{"compound": "RbScF4", "space_group": "P4/mbm", "method": "DFT-LDA", "E_f [eV/atom]": -3.80}
{"compound": "AlCu", "space_group": "P4/mmm, tetragonal", "method": "GGA-PBEsol", "remark": "without LO-TO splitting", "highest phonon wavenumber at q = 0 (without LO–TO splitting) [1/cm]": 264}
{"compound": "Ta5NbN3", "space_group": "Cm, monoclinic", "method": "SCAN", "remark": "doubtful: it includes the strain energy of another functional's geometry", "E_f [eV/atom]": -0.99}
{"compound": "CoPt2NiSi4", "space_group": "Pm", "method": "GGA-PBE", "average DOS within approximately ±0.2 eV of the Fermi level [states/eV per atom]": 0.304}
{"compound": "ordered Sn0.375Ge0.375Si0.25", "space_group": "Pmm2, orthorhombic", "system": "+2% uniaxial strain along [010], other dimensions held", "method": "GGA-PBEsol", "mean nearest-neighbor separation [angstrom]": 2.551, "shortest Si–neighbor distance in the first coordination shell [angstrom]": 2.475, "longest Si bond length in the first coordination shell [angstrom]": 2.617}
{"compound": "rutile niobium dioxide", "system": "at 12 GPa", "method": "r2SCAN+rVV10", "computed band gap Eg [eV]": 0.00, "measured": "NbO2 (I41/a) at ambient pressure: band gap 0.88 eV"}
{"compound": "trigonal tellurium", "space_group": "P3_121, trigonal", "system": "+0.75% biaxial strain in the (10-10) plane", "method": "GW (G₀W₀@PBE)", "computed band gap Eg [eV]": 0.42, "measured": "unstrained Te (P3121): band gap 0.33 eV"}
{"compound": "BiSbTe3", "system": "two-dimensional structure, +0.5% biaxial strain in its plane", "method": "GGA-PBEsol", "lowest zone-center optical phonon frequency (negative if imaginary) [1/cm]": 42.11}
{"compound": "Ca2TiGeP4", "space_group": "I-4, tetragonal", "method": "PET-OMAD-S (machine-learned potential)", "E_f [eV/atom]": -0.64}
{"compound": "BaMnAu2", "space_group": "P4/mmm, tetragonal", "method": "SevenNet-0 (machine-learned potential)", "remark": "without LO-TO splitting", "highest phonon wavenumber at q = 0 (without LO–TO splitting) [1/cm]": 111}
{"compound": "zinc selenide (ZnSe)", "space_group": "P6_3mc, hexagonal", "system": "on the lattice of ZnS", "method": "HSE06@PBE", "computed band gap Eg [eV]": 2.94, "measured": "unstrained ZnSe (F-43m): band gap 2.67 eV (300 K, direct)"}
{"compound": "tungsten triselenide (WSe3)", "space_group": "P6/mmm, hexagonal", "method": "r²SCAN", "elastic tensor component C33 [GPa]": 158.6, "elastic tensor component C44 [GPa]": 16.04, "ν_VRH": 0.278, "longitudinal wave velocity of the polycrystalline aggregate [km s⁻¹]": 4.447, "shear sound speed (polycrystalline) [km s⁻¹]": 2.464, "Debye temperature derived from elastic moduli [K]": 257.0}